Computed values

Task: estimate the r2SCAN+U shifted to the HSE06 gap result for Ra2MnNbO6 (I4/mmm, #139).
Answer: n(0) 2.20, ε_inf 4.85, 589 nm refractive index 2.28, long-wavelength Δn 0.122, birefringence value (Δn) at λ = 589 nm 0.164 and reciprocal dispersive power 18

Q: What does r2SCAN shifted to the HSE06 gap+SOC give for CsRbPbBr4 (I4mm)?
A: The n(0) is 1.94, the ε_inf is 3.75, the 589 nm refractive index is 2.07, the long-wavelength Δn is 0.106, the birefringence value (Δn) at λ = 589 nm is 0.172 and the photon energy at which the direct absorption coefficient reaches 1 μm⁻¹ is 1.90 eV.

Q: What does r2SCAN shifted to the HSE06 gap give for KGa(CO3)2 (R-3, #148)?
A: The n(0) is 1.62, the ε_inf is 2.63, the 589 nm refractive index is 1.64, the long-wavelength Δn is 0.170, the birefringence value (Δn) at λ = 589 nm is 0.179 and the reciprocal dispersive power is 61.

Task: estimate the r2SCAN shifted to the HSE06 gap result for β-K2SO4-type K2SeO4.
Answer: n(0) 1.60, ε_inf 2.55, 589 nm refractive index 1.61, long-wavelength Δn 0.015, birefringence value (Δn) at λ = 589 nm 0.015 and reciprocal dispersive power 60
Measurements on it find a refractive index of 1.535 (orthorhombic, at 589 nm, least principal value, 298 K).

Q: What does r2SCAN shifted to the HSE06 gap give for Ca2MgAl2Si3O12 (P-1, #2)?
A: The n(0) is 1.67, the ε_inf is 2.80, the 589 nm refractive index is 1.69, the long-wavelength Δn is 0.029, the birefringence value (Δn) at λ = 589 nm is 0.030 and the reciprocal dispersive power is 74.
When CaMg0.5AlSi1.5O6 (alloy, clinopyroxene, C2/c) is measured, the refractive index is 1.714 (at 589 nm, greatest principal value).

Task: estimate the r2SCAN shifted to the HSE06 gap result for Sr2AlOsO6 (Fm-3m, #225).
Answer: n(0) 2.25, ε_inf 5.07, 589 nm refractive index 2.47, photon energy at which the direct absorption coefficient reaches 1 μm⁻¹ 2.73 eV, calculated onset energy in excess of the band gap Eg 1.00 eV and photon energy at which the direct absorption coefficient reaches 10 μm⁻¹ 2.82 eV

Q: What does r2SCAN+rVV10 shifted to the HSE06 gap give for Ba2AgAs (R-3m, #166)?
A: The n(0) is 3.09, the ε_inf is 9.53, the 589 nm refractive index is 4.14, the long-wavelength Δn is 0.083, the birefringence value (Δn) at λ = 589 nm is 0.070 and the photon energy at which the direct absorption coefficient reaches 1 μm⁻¹ is 1.21 eV.

Q: What does r2SCAN+rVV10 shifted to the HSE06 gap give for C14H14CoN2O4 (P-1, #2)?
A: The n(0) is 1.75, the ε_inf is 3.07, the 589 nm refractive index is 1.82, the long-wavelength Δn is 0.384, the birefringence value (Δn) at λ = 589 nm is 0.499 and the reciprocal dispersive power is 11.

Task: estimate the r2SCAN+U+rVV10 shifted to the HSE06 gap result for Cs2InTiBr6 (C2/m, #12).
Answer: n(0) 1.93, ε_inf 3.71, 589 nm refractive index 2.06, long-wavelength Δn 0.077, birefringence value (Δn) at λ = 589 nm 0.165 and photon energy at which the direct absorption coefficient reaches 1 μm⁻¹ 2.27 eV

Q: What does r2SCAN shifted to the HSE06 gap give for Ruddlesden–Popper Sr3Ti2O7?
A: The n(0) is 2.12, the ε_inf is 4.48, the 589 nm refractive index is 2.19, the long-wavelength Δn is 0.027, the birefringence value (Δn) at λ = 589 nm is 0.029 and the reciprocal dispersive power is 22.
In the lab, it shows an electronic permittivity of 4.7 (powder, infrared reflectivity fit).

Task: estimate the r2SCAN+rVV10 shifted to the HSE06 gap result for K4AgBr6 (P4/mnc, #128).
Answer: n(0) 3.18, ε_inf 10.1, long-wavelength Δn 2.802, birefringence value (Δn) at λ = 589 nm 1.040, photon energy at which the direct absorption coefficient reaches 1 μm⁻¹ 0.90 eV and calculated onset energy in excess of the band gap Eg 0.07 eV

Task: estimate the r2SCAN shifted to the HSE06 gap result for Bi2MgHfO6 (R3, #146).
Answer: n(0) 2.25, ε_inf 5.06, 589 nm refractive index 2.33, long-wavelength Δn 0.042, birefringence value (Δn) at λ = 589 nm 0.053 and reciprocal dispersive power 22

Q: What does r2SCAN+rVV10 shifted to the HSE06 gap give for (NS2)(AsF6) (C2/m, #12)?
A: The n(0) is 1.92, the ε_inf is 3.69, the 589 nm refractive index is 2.10, the long-wavelength Δn is 1.028, the birefringence value (Δn) at λ = 589 nm is 1.379 and the photon energy at which the direct absorption coefficient reaches 1 μm⁻¹ is 3.33 eV.

Q: What does r2SCAN shifted to the HSE06 gap give for Li3RhH6 (Pnma)?
A: The n(0) is 2.02, the ε_inf is 4.06, the 589 nm refractive index is 2.08, the long-wavelength Δn is 0.073, the birefringence value (Δn) at λ = 589 nm is 0.093 and the reciprocal dispersive power is 21.

Q: What does r2SCAN shifted to the HSE06 gap+SOC give for K2CaCdBi2 (Ibam, #72)?
A: The n(0) is 3.20, the ε_inf is 10.2, the 589 nm refractive index is 3.18, the long-wavelength Δn is 0.340, the birefringence value (Δn) at λ = 589 nm is 0.058 and the photon energy at which the direct absorption coefficient reaches 1 μm⁻¹ is 0.76 eV.

Task: estimate the r2SCAN shifted to the HSE06 gap result for Cs2RbCdF5 (Immm, #71).
Answer: n(0) 1.51, ε_inf 2.27, 589 nm refractive index 1.52, long-wavelength Δn 0.008, birefringence value (Δn) at λ = 589 nm 0.008 and reciprocal dispersive power 74